Al5N2As2Sb [R3m] / PET-OMAD-S (machine-learned potential) / Hill shear modulus: 27.12 GPa / Young's modulus (Voigt–Reuss–Hill average): 72.95 GPa / elastic stiffness constant C11: 100.0 GPa / elastic stiffness constant C12: 55.25 GPa / elastic stiffness constant C13: 60.83 GPa / elastic stiffness constant C33: 178.7 GPa
tetragonal Ba₂ZrS₂Te₂ [#139] / PBEsol / heat of formation: -1.77 eV/atom
NaLi2YP2 [P-3m1] / PBEsol / bulk modulus: 48 GPa
cubic TiNiCuIn [#216] / r²SCAN / lowest optical-branch frequency at the BZ center (negative for an imaginary mode): 132.1 cm-1
Ca4GeAs [P4/mmm] / PBEsol / elastic stiffness constant C33: 89.55 GPa / elastic stiffness constant C44: 18.40 GPa / ħω_p (directional average): 2.526 eV / ωp (basal plane): 2.425 eV / ħω_p,c: 2.717 eV / ρ × λ (directional average): 30.01 10⁻¹⁶ Ω m²
MgPt2Al [P4/mmm], on the lattice of MgAu2Al / LDA / lowest optical-branch frequency at the BZ center (negative for an imaginary mode): 64.94 cm-1
monoclinic KAuS₃ [#15] / r²SCAN / lowest optical-branch frequency at the BZ center (negative for an imaginary mode): 13.84 cm-1
rhombohedral Mg₂Cd₃S₅ [#166], +2% (101̄0) biaxial strain / r²SCAN / static εr: 27.3
rhombohedral Li₄BaSb₂ [#166] / PET-OMAD-S (machine-learned potential) (remark: without LO-TO splitting) / ω_max(Γ): 369 cm-1
hexagonal Mo₄GaC₂As [#187] / SOGGA / atomic volume: 13.0 Å³ per atom
tetragonal CaGe₂Ir₂ [#139] / HSE06 / atomic volume: 18.4 Å³ per atom
B19 MoIr [#51], +1% (001) biaxial strain / r²SCAN / atomic volume: 14.9 Å³ per atom; vs expt.: unstrained MoIr (Pmma): volume 14.64 Å³/atom (diffraction)
tetragonal LiAsN₂ [#122] / HSE06 (remark: without LO-TO splitting) / ω_max(Γ): 886 cm-1
tetragonal TiCoAgCu [#99] / PBEsol / elastic stiffness constant C13: 136.6 GPa / elastic stiffness constant C33: 163.2 GPa / elastic stiffness constant C44: 69.94 GPa / ħω_p (directional average): 3.703 eV / ωp (basal plane): 4.034 eV / ħω_p,c: 2.932 eV
LiBiOSe [P4/nmm] / r²SCAN (remark: without LO-TO splitting) / ω_max(Γ): 474 cm-1
orthorhombic Cs₅NaH₄F₂ [#65] / r²SCAN / me*: 1.02 m0